Calculated properties

Crystal  Symmetry  Case  measured  Method  Remark  Result
La4SnSe3  I4/mmm  +1.6% uniaxial strain along [100]  -  optB88-vdW  -  near-Fermi-level density of states (DOS, window half-width ≈ 0.2 eV) 0.500 states/eV per atom
ZnCuIrZr  No. 119  -  -  vdW-DF-cx  -  near-Fermi-level density of states (DOS, window half-width ≈ 0.2 eV) 0.571 states/eV per atom; average band velocity magnitude at EF 3.167 10⁵ m/s
α-tantalum hemicarbide  -  -  volume 13.77 Å³/atom (293 K, diffraction)  r²SCAN+SOC  -  volume per atom 13.8 Å^3/atom
Cd₄SnSeTe₄  No. 160  -  -  r²SCAN  doubtful  directionally averaged hole effective mass (harmonic mean) 0.374 m_0
Ti3STe5  P3m1  on the lattice of Zr3STe5  -  rVV10  -  computed bandgap 0.00 eV
Ga₂InYN₄  No. 82  -3.6% (001) biaxial strain  -  HLE17  -  computed minimum vertical band gap 2.173 eV
CuGeBiTe  R3m  -  -  GGA-PBEsol  -  C13 31.55 GPa; C33 90.21 GPa; C44 15.10 GPa; Poisson's ratio (Voigt–Reuss–Hill average) 0.342; longitudinal sound speed in the polycrystalline material 3.336 km s⁻¹; polycrystalline shear wave velocity 1.633 km s⁻¹
Al₂Ta₃Zr  No. 42  -  -  PET-OMat-S (machine-learned potential)  -  frequency of the lowest Γ-point optical mode (negative values denote imaginary frequencies) 43.87 cm-1